Simulation summary

Compound; Symmetry; Case; expt.; Method; Result
AsP; P3m1; sheet, 1 layer; bulk P0.5As0.5 (alloy, Cmce): band gap 0.26 eV (absorption edge from polarised infrared reflection); HISS; computed smallest direct gap 3.232 eV
MgSc5N6; C2/m; -; -; PBEsol; elastic Debye temperature θ_D 839.7 K
Co4Pt5Cu; P4/mmm; (101) surface, 10.6 Å film; -; HSE06; computed energy gap 0.00 eV
cubic Ti3TaSr4O12; Im-3m, #229; B_i⁰ center, 40-atom cell; -; r2SCAN; maximum host-atom displacement 0.394 Å